Calculated properties

monoclinic cesium thallium bromide (Cs2Tl3Br5) in C2/m, In(Tl) (6-fold site), 1/9 substitution | DD-PBE0 | calculated widest gap near the Fermi level: 4.370 eV | calculated gap between filled and empty levels: 4.370 eV
rhombohedral SrCaPI in R3m, V(P)^{0}, 28-atom supercell, elemental reference states | MS1 (remark: doubtful: it includes the strain energy of another functional's geometry) | formation energy: 4.20 eV
monoclinic intermetallic LaCoAl(001) slab in P2_1/c, t_film = 10.1 Å | r2SCAN meta-GGA | work function: 3.07 eV
BiSbSTeSe in Cm | SCAN (remark: doubtful: it includes the strain energy of another functional's geometry) | energy of mixing from BiSbSTe2 and BiSbSSe2 in the Cm structure: 8.025 meV/atom
rock-salt AgCl(001) slab in Fm-3m, t_film = 10.9 Å | DFT (PBEsol) | ionization energy: 5.44 eV; vs measured: AgCl (Fm-3m): ionisation energy 6 eV (photoemission threshold)
monoclinic gadolinium yttrium scandium oxide (GdY3Sc4O12) in Pm | DFT (PBEsol) | mean distance from Gd to its 8 nearest neighbours: 2.493 Å | mean distance from Y to its 8 nearest neighbours: 2.470 Å
tetragonal intermetallic YSc8 in I4/mmm | DFT (PBEsol) | density of states within about 0.2 eV of the Fermi level: 1.828 states/eV per atom | shear modulus (Hill average): 24.86 GPa | Young's modulus (Hill average): 64.39 GPa | elastic constant C11: 93.45 GPa | elastic constant C12: 20.30 GPa | elastic constant C13: 43.13 GPa
monoclinic iron gold antimonide (FeAuSb4) in P2_1/c, (010) face, t_film = 12.8 Å | SCAN+rVV10 | net magnetic moment: 0.14 μB/atom
orthorhombic zirconium titanium platinum silicide (ZrTiPt2Si2) in Pmc2_1 | OFR2 (remark: doubtful: the average over energy may be far from the value at the Fermi level itself, and can even change the other way) | density of states within about 0.4 eV of the Fermi level: 0.362 states/eV per atom
tetragonal sodium strontium cobalt oxide (Na2SrCoO4) in I-4, (100) face, t_film = 8.5 Å | HSE06 hybrid DFT | net magnetic moment: 0.38 μB/atom
Pb6Cd2SeTe7 in Pm, neutral Cd-on-Pb antisite (site 6 of 6), 32-atom cell | HSE06 hybrid DFT | calculated widest gap near the Fermi level: 0.955 eV | calculated gap between filled and empty levels: 0.955 eV
orthorhombic intermetallic CaAg2 in Imma | r2SCAN meta-GGA | density of states within about 0.4 eV of the Fermi level: 0.392 states/eV per atom
tetragonal niobium chromium nitride (Nb4CrN5) in I4/m | r2SCAN meta-GGA | lowest optical phonon at the zone centre (negative if imaginary): 125.7 cm⁻¹
rhombohedral niobium sulfide (NbS2) in R-3m | SCAN+rVV10 | calculated band gap: 0.00 eV; vs measured: NbS2 (phase not stated): band gap 0 eV (a metal, no gap)
orthorhombic intermetallic Mg2Hf2Zn3Cd in Fmmm | BLYP | density of states within about 0.4 eV of the Fermi level: 0.418 states/eV per atom
tetragonal gallium aluminum nitride (GaAl2N3) in I-4m2, (100) face, t_film = 9.4 Å | TM | calculated band gap: 2.32 eV; vs measured: GaAl2N3 (alloy, P63mc): band gap 4.87 eV (film, optical transmittance and reflectance)
L12 VIr3, Nb(V), 1/8 substitution | r2SCAN meta-GGA | substitution energy: -0.41 eV
Ni3InC in R-3m, Cl substituting for C, 1 in 7 | r2SCAN+SOC | density of states within about 0.4 eV of the Fermi level: 0.425 states/eV per atom
tetragonal intermetallic Hf5MoRu4(110) slab in P4/mmm, t_film = 6.8 Å | r2SCAN+D3(BJ)-ATM (remark: doubtful: it includes the strain energy of another functional's geometry) | surface energy: 2.79 J/m2
orthorhombic silver copper gallium telluride (AgCu2GaTe4) in Amm2 | DFT (PBEsol) | density of states within about 0.4 eV of the Fermi level: 0.470 states/eV per atom
Ti7Ni6 in R-3m, (10-11) surface, 8.2 Å film | HSE06 hybrid DFT | calculated band gap: 0.00 eV
LaInF6 in Fm-3m, S substituting for F, 1 in 24 | HSE06 hybrid DFT | calculated widest gap near the Fermi level: 2.761 eV | calculated gap between filled and empty levels: 2.544 eV | net spin moment of the cell: 1 μB | largest spin moment on one atom: 0.702 μB
tetragonal SrTiO3, Ag(Ti), 1/8 substitution | r2SCAN+rVV10 | substitution energy: 11.81 eV
hexagonal nickel molybdenum oxide (Ni2Mo3O8) in P6_3mc, Cr(Ni) (4-fold site), 1/4 substitution | HSE06 hybrid DFT (remark: doubtful: the run may have ended in a false, metastable or unconverged electronic or spin state) | net spin moment of the cell: 6 μB